DFT results

Bi4Ce3Pd3 in I-43d was studied in revPBE+D3, where its net magnetic moment μ equals 0.00 Bohr magnetons per atom.
Within vdW-DF2, FeO4Sb2 in P42/mbc is found to have a volume per atom of 17.3 Å³/atom. In experiments on it, the volume is 15.60 Å³/atom (diffraction).
S11Ta2Tl4 in P-1 was studied in optB88-vdW, where its calculated minimum direct band gap equals 1.46 eV.
A15 Mo3Si in Pm-3n was studied in LAK, where its a-axis length equals 4.933 Å. Experiment gives it a = 4.89 Å.
Within HSE06+D3, monoclinic B2S3 in P21/c is found to have a volume per atom of 19.1 Å³/atom. Experiment gives it a volume of 20.04 Å³/atom (diffraction).
Within r2SCAN meta-GGA, cubic Ag2MoO4 is found to have a low-frequency dielectric constant of 10.0. When it is measured, the static permittivity is 8.1 (polycrystal, microwave permittivity).
alpha-Fe2O3 in R-3c was studied in PBE+D3, where its rigidity modulus μ of the isotropic aggregate equals 71.6 GPa, its Young's modulus (isotropic average) equals 189 GPa, its effective isotropic Poisson ratio equals 0.320, its stiffness matrix element C11 equals 287 GPa, its stiffness matrix element C12 equals 136 GPa and its stiffness matrix element C13 equals 115 GPa. Experiment gives Fe2O3 (R-3c) a shear modulus of 91 GPa (hematite, 298 K), a Young's modulus of 275 GPa (hematite), a Poisson's ratio of 0.308 (hematite, polycrystal, 298 K, ultrasonic interferometry) and a C11 of 355.9 GPa (single crystal, 298 K, ultrasonic).
Within DD-r2SCANH with spin-orbit coupling, B12H10O24Zn in P21/c (after r2SCAN+rVV10 structural relaxation) is found to have a calculated minimum direct band gap of 10.58 eV.
FeI2 in P-3m1 was studied in BLYP (remark: it relaxed far from the starting structure), where its volume per atom equals 57.3 Å³/atom.
beta-BMn was studied in DFT (PBE), where its site-resolved spin magnetic moment of Mn equals 1.81 Bohr magnetons.
Within r2SCAN0, yellow-phase CsI3Sn in Pnma (after r2SCAN+rVV10 structural relaxation) is found to have a calculated band gap of 3.51 eV.
Within vdW-DF-cx, GdO4V in I41/amd is found to have a volume per atom of 13.7 Å³/atom. Experiment gives it a volume of 13.63 Å³/atom (diffraction).
orthorhombic YF3 in Pnma was studied in rev-vdW-DF2, where its formation enthalpy equals -4.29 eV/atom. Experiment gives it a formation enthalpy of -1718.8 kJ/mol, or -4.4535 eV/atom (298 K).
Within r2SCAN0, tenorite (CuO) is found to have a site-resolved spin magnetic moment of Cu of 0.75 Bohr magnetons. Experiment gives it an ordered moment of 0.65 μB (for Cu).
rock-salt AsDy was studied in revPBE, where its volume per atom equals 25.1 Å³/atom. In experiments on it, the volume is 24.14 Å³/atom (diffraction).
LuCd4O(BO3)3 in Cm was studied in HSEsol, where its calculated minimum direct band gap equals 3.89 eV.
beta-K2O4S was studied in optB88-vdW, where its volume per atom equals 15.3 Å³/atom. In the lab, it shows a volume of 15.36 Å³/atom (200 K, diffraction).
rhombohedral perovskite Cl3CsGe (after r2SCAN+rVV10 structural relaxation) was studied in G0W0 and the Wannier-Mott model, for the lowest exciton, which may be dark or indirect (remark: with the binding by the Wannier–Mott model), where its calculated optical gap E_opt equals 3.24 eV.
B2O10Pb4S in P21/c (r²SCAN-relaxed geometry) was studied in r2SCANh, where its calculated band gap equals 4.17 eV. In the lab, B2O10Pb4S (P21/c) shows a band gap of 4.03 eV (monoclinic).
Sr2PbO4-type Cd2O4Sn was studied in HSEsol, where its a-axis length equals 5.521 Å, its unit cell dimension b equals 9.845 Å and its length of lattice vector c equals 3.169 Å. Experimentally, it has a = 5.546, b = 9.888, c = 3.193 Å (diffraction, on the paper's own axes).
CdIn2S4 in Fd-3m was studied in DFT (PBEsol), where its volume per atom equals 22.8 Å³/atom. In experiments on it, the volume is 22.48 Å³/atom (diffraction).
O7Ti4 in P-1 was studied in PET-OMATPES (a learned potential that was trained on r2SCAN), at its own relaxed structure and not DFT's, where its volume per atom equals 10.6 Å³/atom. Experimentally, it has a volume of 10.57 Å³/atom (diffraction).
Within OFR2, Ni in Fm-3m is found to have a net magnetic moment μ of 0.66 Bohr magnetons per atom. Experimentally, it has a saturation moment per atom of 0.6 μB (fcc).
antifluorite Mg2Pb was studied in r2SCAN+rVV10, corrected for spin-orbit coupling, where its formation enthalpy equals -0.18 eV/atom. Measurements on it find a formation enthalpy of -52.7 kJ/mol (fluorite, 298 K).